First-principles data

MACE-MPA-0 (machine-learned potential) run on cubic CdSnGa4O8 [F-43m] finished: longitudinal sound velocity vl (polycrystalline) = 5.002 km s⁻¹, polycrystalline transverse sound velocity = 1.825 km s⁻¹, elastic Debye temperature θD = 266.9 K
MACE-MPA-0 (machine-learned potential) run on monoclinic MgZn2O3 [C2/m], -1.5% biaxial strain in the (001) plane finished: E_strained − E_unstrained = 4.805 meV per atom, mean in-plane stress (negative in compression) = -5.219 GPa
PET-OMat-S (machine-learned potential) run on monoclinic PdPt2Co3O6 [C2/m] finished: cell volume per atom = 10.5 Å³/atom
PBE+D3(BJ) run on hexagonal TiMoS2Te2 [P-6m2], -0.75% biaxial strain in the (0001) plane finished: lattice parameter along the a axis = 3.376 Å, lattice constant c = 12.47 Å, volumetric mass density = 6.249 g/cc, mean NN distance = 2.575 Å, smallest first-neighbour distance of sulfur = 2.446 Å, longest S–neighbour distance in the first coordination sphere = 2.446 Å
PBEsol run on Zr3N4 [I-43d] finished: formation energy per atom = -1.44 eV/atom
PET-OMat-S (machine-learned potential) run on diopside (CaMgSi2O6) finished: cell volume per atom = 11.4 Å³/atom [measured: volume 10.98 Å³/atom (diffraction)]
PBE run on monoclinic TiPt3Si4 [Pm] finished: smallest first-neighbour distance of platinum = 2.419 Å, longest Pt–neighbour distance in the first coordination sphere = 3.083 Å
r2SCAN run on monoclinic ordered Ge0.5Si2.5N4 [Pm], -3.6% biaxial strain in the (100) plane finished: cell volume per atom = 10.2 Å³/atom
PBEsol run on Ca2ScTaO6 [Pmm2] (remark: doubtful: it includes the strain energy of another functional's geometry) finished: formation energy per atom = -3.16 eV/atom
PBE run on trigonal GaAl2N3 [P3m1], +0.5% biaxial strain in the (0001) plane finished: lattice parameter along the a axis = 3.173 Å, lattice constant c = 15.26 Å, volumetric mass density = 4.137 g/cc, mean NN distance = 1.921 Å, smallest first-neighbour distance of nitrogen = 1.911 Å, longest N–neighbour distance in the first coordination sphere = 1.991 Å
r2SCAN run on monoclinic ordered Hf0.5Ti0.5Si [P21/m] finished: density of states within about 0.2 eV of the Fermi energy = 0.255 states/eV per atom
PET-OMAD-S (machine-learned potential) run on cubic Al4P3N [P-43m] finished: incompressibility = 101 GPa
TPSS run on orthorhombic In2Ga2AsBi3 [Imm2], at 0.5 GPa finished: density of states within about 0.2 eV of the Fermi energy = 0.508 states/eV per atom
PBEsol run on tetragonal LaTaO4 [P-4m2] finished: calculated band gap Eg = 1.97 eV
HSE03 run on orthorhombic CdPb3STe3 [Pmm2] finished: calculated direct band gap = 1.224 eV
PBE run on orthorhombic Sc2GaAl2Sb5 [Imm2] (remark: doubtful: it includes the strain energy of another functional's geometry) finished: formation energy per atom = -0.25 eV/atom
PBE run on tetragonal ordered PdGe0.5Si0.5 [P4/mmm] (remark: doubtful) finished: average Fermi velocity = 6.363 10⁵ m/s
PBEsol run on CeCoO3 [R-3c] finished: volumetric mass density = 7.717 g/cc, mean NN distance = 2.002 Å, lattice parameter along the a axis = 5.442 Å, lattice constant c = 12.44 Å, average Ce-site bond length (9 nearest neighbors) = 2.512 Å
PBE run on trigonal InGaAlSb3 [P3m1] finished: C44 = 21.65 GPa, Poisson's ratio νH in the Hill approximation = 0.265, theoretical Vickers hardness (Hv, empirical model) = 3.581 GPa, longitudinal sound velocity vl (polycrystalline) = 3.870 km s⁻¹, polycrystalline transverse sound velocity = 2.188 km s⁻¹, elastic Debye temperature θD = 227.7 K
PET-OMAD-S (machine-learned potential) run on rhombohedral B2NP [R3m], +1.5% biaxial strain in the (0001) plane finished: E_strained − E_unstrained = 5.394 meV per atom, mean in-plane stress (negative in compression) = 6.541 GPa
PBEsol run on tetragonal TeMoO6 [P4/mbm], at 5 GPa (remark: doubtful) finished: orientationally averaged effective hole mass (harmonic average) = 1.704 mₑ
PET-OMAD-S (machine-learned potential) run on hexagonal MgCdAsCl [P-6m2] finished: cell volume per atom = 25.0 Å³/atom
PBEsol run on L12 PtNi3 finished: incompressibility = 238 GPa
PBE0@PBE run on trigonal WMoS3Te [P3m1], +3% biaxial strain in the (0001) plane, other dimensions held finished: calculated direct band gap = 2.008 eV
rSCAN run on orthorhombic GeSiCSn [Pmn21], +1.5% uniaxial strain along [100] finished: calculated band gap Eg = 0.00 eV
MACE-MPA-0 (machine-learned potential) run on tetragonal Lu2YAlO6 [I4/m] (remark: without LO-TO splitting) finished: ω_max(Γ) = 821 cm-1
PBEsol0 run on YScAl4N6 [Cm], on the lattice of YScGa4N6 finished: calculated direct band gap = 4.681 eV
MACE-MPA-0 (machine-learned potential) run on Sn3GeSe4 [I4/mmm] (remark: doubtful: the cells may differ in a second way, such as a distortion that only some of them made, so their differences needn't come from the stated change) finished: relative energy E_rel (reference: P4/mmm ordering) = 0.752 meV per atom
rigid-ion Morse (force field) run on monoclinic Mg2TiSn3O10 [Cm], +0.75% biaxial strain in the (001) plane finished: cell volume per atom = 12.8 Å³/atom
r²SCAN+D3(BJ) run on trigonal YCl [P-3m1] finished: cell volume per atom = 27.7 Å³/atom
GLLB-SC run on cubic ordered In0.25Al0.75As [P-43m], +1.5% uniaxial strain along [001] finished: electron effective mass m* = 0.13 mₑ
PET-OMat-S (machine-learned potential) run on cubic ordered BeSe0.75S0.25 [P-43m], -3% biaxial strain in the (111) plane, other dimensions held finished: lowest ω_opt(Γ) (< 0 if imaginary) = 138.7 cm-1